DFT results

| compound | space group | system | functional | theoretical lowest direct bandgap [eV] | expt. |
|---|---|---|---|---|---|
| Al₂GaO₆Sc | R3 | - | DFT-LDA | 4.546 | - |
| Na4Cl3Br | Pmmm | - | HSE06@PBE | 4.814 | - |
| antimony oxysulfide | P4/nmm | - | HSE06@PBE | 0.352 | - |
| O₅TaV | Pm | at p = 4.5 GPa | GW (G0W0 from PBE) | 2.799 | - |
| cubic magnesium silicide | - | - | HSE | 2.574 | smallest direct gap 2.17 eV (roughly, at 77 K, by reflectivity) |
| Ge₃N₈Zr₃ | C2 | (100) plane strained biaxially by -0.5% | r²SCAN | 2.002 | - |
| AlGaInO₆Sc | R3 | (0001) plane strained biaxially by +1.5% | GGA-PBEsol | 2.953 | - |
| Li2TiF6 | P42/mnm | -3% biaxial strain in the (001) plane | HSE | 6.689 | - |